DFT results

1. HfGe [Cmcm, no. 63]: r2SCAN heat of formation -0.68 eV/atom
2. YAlSiTe [P3m1]: r2SCAN heat of formation -0.78 eV/atom
3. NaTiTaS4 [P2/m, no. 10]: PBEsol heat of formation -1.29 eV/atom
4. MgCdIn [I41/amd, no. 141]: r2SCAN heat of formation -0.08 eV/atom
5. NbAsSe [Immm, no. 71]: r2SCAN heat of formation -0.71 eV/atom
6. Li3TiB4H [P-6m2]: r2SCAN heat of formation -0.54 eV/atom
7. Cs2(HF2)Br [P4/mmm]: r2SCAN heat of formation -2.26 eV/atom
8. lithium calcium germanate [I-42m, no. 121]: PBEsol heat of formation -2.32 eV/atom
9. Ca2ZnGa3 [P6/mmm]: r2SCAN heat of formation -0.53 eV/atom
10. Na5Mg2AlF12 [R3, no. 146]: r2SCAN heat of formation -3.42 eV/atom
11. Ba2YPaO6 [Fm-3m, no. 225]: r2SCAN heat of formation -3.61 eV/atom
12. KAuMoO4 [Cmcm, no. 63]: r2SCAN+rVV10 heat of formation -1.62 eV/atom
13. LiBaTeF [P4/nmm, no. 129]: r2SCAN+rVV10 heat of formation -2.61 eV/atom
14. hydrogen iodide [P42/n, no. 86]: r2SCAN+rVV10 heat of formation 0.02 eV/atom
15. SnTaS2 [P63/mmc]: r2SCAN heat of formation -0.94 eV/atom
16. cubic dizirconium carbide [Fd-3m, no. 227]: r2SCAN heat of formation -0.74 eV/atom
17. 4H-lead(II) iodide [P63mc, no. 186]: rev-vdW-DF2 heat of formation -0.63 eV/atom; vs experiment: PbI2 (P-3m1): formation enthalpy -175.5 kJ/mol, or -0.6063 eV/atom (standard enthalpy quoted from a thermochemical table)
18. Li2TeCl6 [P-31m]: vdW-DF-cx heat of formation -1.31 eV/atom
19. HfSe2S [P21/m, no. 11]: r2SCAN+D4 heat of formation -1.27 eV/atom
20. MgAgAs-type PrNiBi: r2SCAN+rVV10 heat of formation -0.73 eV/atom
21. Ag2WS4 [I-42m]: rev-vdW-DF2 heat of formation -0.30 eV/atom
22. CsSi4(SeH)3Se7 [R3, no. 146]: r2SCAN heat of formation -0.52 eV/atom
23. cubic BaNbO3: PBEsol heat of formation -2.96 eV/atom
24. indium(III) arsenate [Cmcm, no. 63], NM calculation: r2SCAN heat of formation -1.59 eV/atom; vs experiment: InAsO4 (phase not stated): formation enthalpy -233.8 kcal/mol (298 K)
25. K2Na2BaSb2 [R-3m, no. 166]: r2SCAN heat of formation -0.77 eV/atom
26. Tc6RuRh [P-6m2]: r2SCAN heat of formation -0.11 eV/atom
27. YAgCr2O8 [I-4, no. 82]: r2SCAN heat of formation -2.10 eV/atom
28. RbB3O5 [I-4]: r2SCAN heat of formation -2.47 eV/atom
29. TlSe [P-3m1]: r2SCAN heat of formation -0.34 eV/atom; vs experiment: TlSe (I4/mcm): formation enthalpy -14.65 kcal/mol (298 K)
30. AuBr2F [C2/m, no. 12]: r2SCAN+rVV10 heat of formation -0.41 eV/atom
31. MgBeTe2 [I-42d, no. 122]: r2SCAN+rVV10 heat of formation -0.71 eV/atom
32. Th2SeS2 [C2/m, no. 12]: r2SCAN heat of formation -2.01 eV/atom